Calculated properties

Ba2OS (space group No. 166), ε_biax = -1% in the (0001) plane by PBEsol => unit-cell edge length a 4.107 Å, c lattice constant 20.80 Å, ρ_calc 5.289 g cm⁻³, average nearest-neighbor distance ⟨d_NN⟩ 2.876 Å, shortest bond length from Ba to its first coordination sphere 2.808 Å, distance from Ba to its farthest first-shell neighbor 3.079 Å
Ag3Cu4Al3 (space group P3m1), +4.5% biaxial strain in the (0001) plane by r2SCAN => theoretical band gap 0.00 eV
BaSrGe2O6 (space group No. 123) by PBE => mean atomic volume 12.3 Å³ per atom
sodium cadmium antimonide NaCdSb (space group No. 62), ε_biax = +1.6% in the (001) plane by r2SCAN => wavenumber of the lowest-lying optical phonon at the Brillouin zone centre (negative if imaginary) 37.23 cm-1
MnFeNi6 intermetallic (space group No. 123) by PBEsol => mean atomic volume 10.7 Å³ per atom
marcasite-type RuAs2, ε_biax = +2.4% in the (001) plane by PW91 => theoretical direct band gap 0.736 eV
ordered Mg0.5Zn0.5O (space group No. 166), [11-20]–[1-100] shear strain: +2.4% by PBE => average nearest-neighbor distance ⟨d_NN⟩ 2.125 Å, shortest bond length from Mg to its first coordination sphere 2.108 Å, distance from Mg to its farthest first-shell neighbor 2.155 Å
C15 ZrFe2, -1.5% [110] uniaxial strain by MACE-MPA-0 (machine-learned potential) => mean atomic volume 14.6 Å³ per atom; vs experiment: unstrained ZrFe2 (Fd-3m): volume 14.83 Å³/atom (diffraction)
bismuth antimonide Bi3Sb (space group No. 8) by PET-OMat-S (machine-learned potential) => mean atomic volume 35.6 Å³ per atom
YPtBi (space group F-43m) by PET-OMat-S (machine-learned potential) => mean atomic volume 25.6 Å³ per atom
titanium vanadium carbide TiVC2 (space group No. 166), ε_biax = -2% in the (11-20) plane by r2SCAN => mean atomic volume 9.2 Å³ per atom
VTaGe2Si2 (space group C2) by PBEsol => electronic density of states near the Fermi level (within about 0.2 eV) 0.480 states/eV per atom
titanium vanadium boride Ti3VB4 (space group No. 6) by PBEsol => electronic density of states near the Fermi level (within about 0.2 eV) 0.493 states/eV per atom
ordered Ga0.8Al0.2N (space group No. 119) by r2SCAN => wavenumber of the lowest-lying optical phonon at the Brillouin zone centre (negative if imaginary) 133.8 cm-1, one-third of the trace of the high-frequency dielectric tensor 5.201, long-wavelength refractive index n_∞ averaged over polarisation directions 2.281; vs experiment: Ga0.8Al0.2N (alloy, P63mc): electronic permittivity 4.65 (film, along c, infrared reflectance fit)
GeCSe4 (space group No. 9) by MACE-MPA-0 (machine-learned potential) => mean atomic volume 28.6 Å³ per atom
tin sulfide SnS2 (space group No. 136) by PBEsol => mean atomic volume 23.3 Å³ per atom
cadmium indium scandium oxide Cd3InScO6 (space group No. 160) by PBE => m_e* 0.17 m_e
Fe3Co2Ni intermetallic (space group No. 65) by PBEsol => total magnetic moment per atom 2.01 Bohr magnetons per atom
Ni2Cu5 (space group R-3m) by MEAM (force field) => compression modulus 154 GPa
ruthenium iridium oxide RuIrO4 (space group No. 14), ε_biax = -4.5% in the (001) plane by SCAN => electronic density of states near the Fermi level (within about 0.4 eV) 0.528 states/eV per atom
copper iron platinum fluoride CuFePt2F12 (space group No. 2), -1.5% [100] uniaxial strain by PBEsol => mean atomic volume 12.6 Å³ per atom
FeCoNi2 intermetallic (space group No. 47) by PBEsol (remark: not the ground state) => ρ_calc 9.213 g cm⁻³, average nearest-neighbor distance ⟨d_NN⟩ 2.442 Å, unit-cell edge length a 2.449 Å, unit cell dimension b 3.481 Å, c lattice constant 4.908 Å, ⟨d⟩ from the Fe site to its 12 NNs 2.458 Å
WSSe (space group No. 187), ε_biax = -2.4% in the (0001) plane by PBE+D3(BJ) => strain energy per atom 19.71 meV/atom, mean in-plane stress σ_∥ (positive = tensile) -7.145 GPa
lanthanum yttrium oxide LaYO3 (space group No. 156), at p = 10 GPa by PBEsol (remark: without LO-TO splitting) => ω_max(Γ) 521 cm-1
indium lithium oxide InLi7O4 (space group No. 12) by PBE (remark: doubtful) => hole conductivity effective mass (directional harmonic mean) 4.050 m_e
K4ZrCO6 (space group No. 44) by PBEsol => ρ_calc 2.807 g cm⁻³, average nearest-neighbor distance ⟨d_NN⟩ 1.945 Å, unit-cell edge length a 6.768 Å, unit cell dimension b 10.22 Å, c lattice constant 6.084 Å, ⟨d⟩ from the Zr site to its 3 NNs 1.951 Å
magnesium tin antimonide MgSnSb2 (space group No. 160), in the MgSnBi2 lattice by r2SCAN (remark: doubtful) => electronic density of states near the Fermi level (within about 0.2 eV) 0.138 states/eV per atom
Al2Ir intermetallic (space group No. 123) by vdW-DF-C09 => theoretical band gap 0.00 eV
YIn2N3 (space group Immm) by PBEsol => ρ_calc 7.579 g cm⁻³, average nearest-neighbor distance ⟨d_NN⟩ 2.324 Å, unit-cell edge length a 3.347 Å, unit cell dimension b 4.798 Å, c lattice constant 9.838 Å, ⟨d⟩ from the In site to its 6 NNs 2.352 Å
indium gallium aluminum oxide InGaAl2O6 (space group No. 146) by PBE+D3(BJ) => modulus of rigidity (Hill average) 107.4 GPa, Young's modulus E in the Hill approximation 272.2 GPa, elastic constant C11 383.0 GPa, elastic constant C12 153.3 GPa, elastic constant C13 98.54 GPa
MgGeO2 (space group No. 6) by PBE+D3(BJ) => theoretical band gap 1.29 eV
aluminum scandium gallium nitride AlScGa6N8 (space group No. 12) by PET-OMat-S (machine-learned potential) => compression modulus 205 GPa